Pb2HfTiO6 in P4/mmm (started as Pmmm) was studied in r²SCAN, where its E_f equals -2.68 eV per atom. Within PBE+U, SrLa₂Fe₂O₇ in I4mm, no. 107 is found to have an E_f of -2.88 eV per atom. Within PBEsol, Ge₃Si in P3̄m1, no. 164 is found to have an E_f of 0.02 eV per atom. Within LDA, Zr₃NiSi₄ in Pm, no. 6 (remark: doubtful: it includes the strain energy of another functional's geometry) is found to have an E_f of -0.73 eV per atom. Within r²SCAN, Sr2HfRuO6 in P4/mmm is found to have an E_f of -2.79 eV per atom. VGaO₂F₂ in C2/c, no. 15 was studied in PBE+U, where its E_f equals -2.58 eV per atom. Within LDA, Mo₄S₃Se₂Te₃ in P3m1, no. 156 (remark: doubtful: it includes the strain energy of another functional's geometry) is found to have an E_f of -0.63 eV per atom. Within LDA, zinc-blende ZnS in F-43m (remark: doubtful: it includes the strain energy of another functional's geometry) is found to have an E_f of -0.87 eV per atom. As measured, ZnS (F-43m) has a formation enthalpy of -206 kJ/mol (zincblende, 298.15 K). Sc₂AlBi₃ in P6̄m2, no. 187 was studied in r²SCAN (remark: doubtful: it includes the strain energy of another functional's geometry), where its E_f equals -0.38 eV per atom. HfTiO4 in I41/amd was studied in LDA, where its E_f equals -3.65 eV per atom. As measured, HfTiO4 (orthorhombic alpha-PbO2 type, disordered, Pbcn) has a formation enthalpy of -2034 kJ/mol, or -3.513 eV/atom (powder, 298 K, oxide-melt solution calorimetry with tabulated oxide enthalpies). Within PBEsol, LiAsWO₆ in Imma, no. 74 is found to have an E_f of -1.78 eV per atom. Within TPSS, W2TiRuO8 in P2/m (remark: doubtful: it includes the strain energy of another functional's geometry) is found to have an E_f of -1.97 eV per atom. CdHg₄Se₅ in I4̄m2, no. 119 was studied in SCAN (remark: doubtful: it includes the strain energy of another functional's geometry), where its E_f equals -0.28 eV per atom. Within WC, FeCoPt₂ in Pmmm, no. 47 (remark: doubtful: it includes the strain energy of another functional's geometry) is found to have an E_f of 0.05 eV per atom. cubic perovskite cesium strontium fluoride was studied in PET-MAD-S 1.6 (machine-learned potential), where its E_f equals -3.71 eV per atom. Within PBEsol, Ta₂Nb₃VN₆ in P3m1, no. 156 (P3m1 site ordering, fraction of unlike pairs = 5%) is found to have an E_f of -1.34 eV per atom.